r2SCAN meta-GGA run on Zr2Sn5Te2 (I4/mmm) finished: volume = 27 Å³/atom
r2SCAN+rVV10 run on Cd₂Al₄S₇ (#35) finished: volume = 22 Å³/atom
r2SCAN meta-GGA run on LiCuP₂N₄ (#17) finished: volume = 9 Å³/atom
r2SCAN meta-GGA run on CsScO₂ (#33) finished: volume = 21 Å³/atom
r2SCAN meta-GGA run on Cs₂Pb₂Ti₂O₇ (#164) finished: volume = 21 Å³/atom
r2SCAN+rVV10 run on Ge₃₀Sb₇ (#10) finished: volume = 25 Å³/atom
r2SCAN+U run on beta-BiFeO3 (Pnma) finished: volume = 12 Å³/atom; vs observed: BiFeO3 (R3c): volume 12.47 Å³/atom (295 K, diffraction)
r2SCAN+rVV10 run on NaPtGa₂ (#63) finished: volume = 18 Å³/atom
r2SCAN meta-GGA run on Y₃NiSn₃ (#12) finished: volume = 24 Å³/atom
r2SCAN+rVV10 run on Ba₂Sn₂Bi (#65) finished: volume = 36 Å³/atom
r2SCAN meta-GGA run on CaHf₇O₁₅ (#1) finished: volume = 12 Å³/atom
r2SCAN meta-GGA run on CsRb₅BaBi₄Zr₄O₁₈ (#10) finished: volume = 18 Å³/atom
r2SCAN+rVV10 run on (COS)(CO₂)₅ (#7) finished: volume = 15 Å³/atom
r2SCAN+U+rVV10 run on TlCu2O4 (I41/a) finished: volume = 11 Å³/atom
r2SCAN+D4 run on BiScHfGeSe6 (Pmn21) finished: volume = 27 Å³/atom
r2SCAN meta-GGA run on Pd₂GaO₆ (#136) finished: volume = 10 Å³/atom
r2SCAN meta-GGA run on BeGaAsTe (#160) finished: volume = 23 Å³/atom
r2SCAN+rVV10 run on Cs₂Sc₆Te₉ (#189) finished: volume = 33 Å³/atom
HSE06 hybrid DFT run on AcNbO₄ (#9) finished: volume = 14 Å³/atom
r2SCAN+U+rVV10 run on CuMgTeSe₃O₁₀ (#2) finished: volume = 14 Å³/atom
r2SCAN meta-GGA run on HfZr₂O₆ (#61) finished: volume = 12 Å³/atom
r2SCAN meta-GGA run on Y2Si2O7 (P21/m) finished: volume = 13 Å³/atom; vs observed: volume 12.79 Å³/atom (diffraction)
optB86b-vdW run on TaW₁₇MoS₃₅ (#8) finished: volume = 18 Å³/atom
r2SCAN meta-GGA run on SrCaBN₂F (#62) finished: volume = 15 Å³/atom